We ran DFT-PBE on rock-salt BP and found that its calculated VBM–CBM gap is 0.0 eV. Experiment gives BP (phase not stated) a band gap of 2.1 eV (approximate value).
We ran DFT-r2SCAN on K₂(BF₄)F (space group No. 113) and found that its formation energy from the elements is -3.0 eV per atom.
We ran r2SCAN+rVV10 on gamma-Na₂BeF₄ (space group No. 62) and found that its calculated VBM–CBM gap is 7.7 eV.
When Mg5Be2B12 (space group R-3m) is calculated with DFT-PBE, the net spin moment is 0.0 μB per atom.
We ran DFT-r2SCAN on CsSc(CO3)2 (space group R-3m) and found that its net spin moment is 0.0 μB per atom.
We ran DFT-r2SCAN on Sr₂CoO₄ (space group No. 139) and found that its average volume per atom is 13 Å3/atom.
When Cs₂NaInI₆ (space group No. 225) is calculated with r2SCAN+rVV10, the crystal density is 4.52 g/cm^3, the formation energy with respect to competing phases is 27 meV atom⁻¹ and the atomization energy per atom is 2.65 eV per atom.
When AlOCl (space group No. 59) is calculated with vdW-DF-cx, the formation energy from the elements is -2.5 eV per atom. As measured, it has a formation enthalpy of -2.746 eV/atom (powder, 298 K, solution calorimetry).
When CeNi5 (space group P6/mmm) is calculated with DFT-PBE, the net spin moment is 0.1 μB per atom.
We ran r2SCAN+U on CoMnTc2O6 (space group R3) and found that its crystal density is 6.10 g/cm^3 and its formation energy with respect to competing phases is 10 meV atom⁻¹.
When C₂NS₂Cl₃ (space group No. 2) is calculated with r2SCAN+D4, the average volume per atom is 21 Å3/atom. Experimentally, C2NS2Cl3 (P212121) has a volume of 20.88 Å³/atom (173 K, diffraction).
When K₂TaBr₆ (space group No. 14) is calculated with r2SCAN+rVV10, the crystal density is 4.38 g/cm^3, the formation energy with respect to competing phases is 2 meV atom⁻¹ and the atomization energy per atom is 3.59 eV per atom.
We ran DFT-r2SCAN on BaSrSi (space group No. 62) and found that its average volume per atom is 36 Å3/atom.
We ran DFT-r2SCAN on Pt2CuAl (space group P4/mmm) and found that its net spin moment is 0.0 μB per atom.
We ran DFT-PBE on RbKPd (space group Pnma) and found that its formation energy from the elements is 0.1 eV per atom.
When Ti2CO2 (space group R-3m) is calculated with r2SCAN+rVV10, the crystal density is 4.22 g/cm^3, the formation energy with respect to competing phases is 160 meV atom⁻¹ and the atomization energy per atom is 6.93 eV per atom.
We ran DFT-r2SCAN on HfZrO (space group P3m1) and found that its crystal density is 10.12 g/cm^3, its formation energy with respect to competing phases is 73 meV atom⁻¹ and its density of states at the Fermi level is 0.25 per eV per atom.
When TlAsS₂ (space group No. 2) (NM calculation) is calculated with r2SCAN+rVV10, the bulk elastic modulus is 18 GPa.
When K₃ZrBBr₁₀ (space group No. 160) is calculated with DFT-HSE06, the calculated VBM–CBM gap is 3.9 eV.
We ran DD-RSH-CAM with spin-orbit coupling on chlorargyrite (AgCl) and found that its calculated VBM–CBM gap is 3.5 eV. Measurements on it find a band gap of 3.25 eV (rock salt, indirect).
We ran r2SCAN+rVV10 on Cs2La3YCl14 (space group P21/m) and found that its average volume per atom is 30 Å3/atom.
When Cs₂Zn₃TeS₃ (space group No. 9) (anion: S) is calculated with r2SCAN+rVV10, the energy change on hydrolysis to give H₂S is 0.14 eV per H₂O.
When BeSiN₂ (space group No. 92) is calculated with DFT-r2SCAN, the formation energy from the elements is -1.4 eV per atom.
When Li₂CuCl₄ (space group No. 12) is calculated with r2SCAN+rVV10, the maximum local magnetic moment is 0.58 Bohr magnetons, the magnetization is 0.00 T and the energy advantage of parallel spin alignment over the best alternative arrangement is -6 meV per magnetic atom.
We ran r2SCAN+U on inverse weberite Fe₂F₅·2H₂O and found that its formation energy from the elements is -1.9 eV per atom.
When SrCaBr₂F₂ (space group No. 51) is calculated with DFT-HSE06, the calculated E_g^dir is 6.24 eV, the crystal density is 3.98 g/cm^3 and the formation energy with respect to competing phases is 18 meV atom⁻¹.
We ran r2SCAN+rVV10 on K₂MnSnTe₄ (space group No. 121) and found that its net spin moment is 0.0 μB per atom.
When beta-Cu2HgI4 (space group I-42m) is calculated with DFT-HSE06, the calculated E_g^dir is 1.78 eV and the calculated electronic band gap E_g with SOC included is 1.53 eV. In the lab, Cu2HgI4 (I-42m) shows a band gap of 1.96 eV (film, optical measurement).
When Cu2Al2CrSe5 (space group C2) is calculated with r2SCAN+rVV10, the net spin moment is 0.4 μB per atom.
We ran DFT-HSE06 on LiSc(CO₃)₂ (space group No. 148) (remark: without LO-TO splitting) and found that its highest-frequency Γ mode without LO–TO splitting is 1477 cm^-1.
We ran r2SCAN+rVV10 on KAl(CO₃)₂ (space group No. 148) and found that its formation energy from the elements is -2.1 eV per atom.
We ran DFT-r2SCAN on BaMn(CO₃)₂ (space group No. 167) and found that its calculated E_g^dir is 3.28 eV.